Task: estimate the r2SCAN+rVV10 result for the (0001) surface of Cu3ScSe3 (R-3) (atoms: as cut).
Answer: depth of the valence band maximum below the vacuum level in semilocal DFT 3.71 eV and semi-local DFT electron affinity (EA) 2.71 eV

Task: estimate the r2SCAN+rVV10 result for the (310) surface of AgCdInS3 (C222_1).
Answer: depth of the valence band maximum below the vacuum level in semilocal DFT 5.99 eV and semi-local DFT electron affinity (EA) 4.98 eV

Q: What does r2SCAN+rVV10 give for the (100) surface of K2MgZnF6 (Fm-3m) (remark: from the mean of two faces 1.3 eV apart)?
A: The depth of the valence band maximum below the vacuum level in semilocal DFT is 7.08 eV and the semi-local DFT electron affinity (EA) is 0.52 eV.

Task: estimate the r2SCAN+rVV10 result for the (110) surface of zincblende AlP (against: Si).
Answer: depth of the valence band maximum below the vacuum level in semilocal DFT 5.95 eV and semi-local DFT electron affinity (EA) 4.08 eV

Q: What does r2SCAN+rVV10 give for the (101) surface of LaAsTe (Pnma)?
A: The depth of the valence band maximum below the vacuum level in semilocal DFT is 4.09 eV and the semi-local DFT electron affinity (EA) is 3.86 eV.

Task: estimate the r2SCAN+rVV10 result for the (100) surface of orthorhombic GeS (Pnma).
Answer: depth of the valence band maximum below the vacuum level in semilocal DFT 4.97 eV and semi-local DFT electron affinity (EA) 3.68 eV
Experimentally, GeS (Pnma) has an electron affinity of 4.11 eV (photoemission ionisation energy minus band gap). Experimentally, GeS (orthorhombic layered, Pnma) has an ionisation energy of 5.74 eV (XPS).

Task: estimate the r2SCAN+rVV10 result for the (0001) surface of β-As2Te3 (R-3m) (against: water).
Answer: depth of the valence band maximum below the vacuum level in semilocal DFT 4.81 eV and semi-local DFT electron affinity (EA) 4.49 eV

Q: What does r2SCAN+rVV10 give for the (110) surface of cobalt blue (CoAl2O4)?
A: The depth of the valence band maximum below the vacuum level in semilocal DFT is 5.12 eV and the semi-local DFT electron affinity (EA) is 2.86 eV.

Q: What does r²SCAN give for the (110) surface of Bi2WO6 (Aea2) (atoms: as cut, against: InP)?
A: The depth of the valence band maximum below the vacuum level in semilocal DFT is 5.86 eV and the semi-local DFT electron affinity (EA) is 3.13 eV.

Q: What does r2SCAN+rVV10 give for the (10-12) surface of RbCd(NO3)Cl2 (P6_3/mmc)?
A: The depth of the valence band maximum below the vacuum level in semilocal DFT is 7.84 eV and the semi-local DFT electron affinity (EA) is 3.90 eV.

Q: What does r2SCAN+rVV10 give for the (110) surface of MgCd3Te4 (P-43m) (against: water)?
A: The depth of the valence band maximum below the vacuum level in semilocal DFT is 5.71 eV and the semi-local DFT electron affinity (EA) is 4.09 eV.

Q: What does r²SCAN give for the (100) surface of behierite (TaBO4) (against: SiC)?
A: The depth of the valence band maximum below the vacuum level in semilocal DFT is 8.16 eV, the semi-local DFT electron affinity (EA) is 4.12 eV, the semilocal conduction-band offset ΔE_c with respect to cubic SiC is 0.36 eV, the barrier Φ_h for holes injected from cubic SiC (no hybrid functional) is 1.97 eV and the limiting carrier injection barrier from cubic SiC without a hybrid functional is 0.36 eV.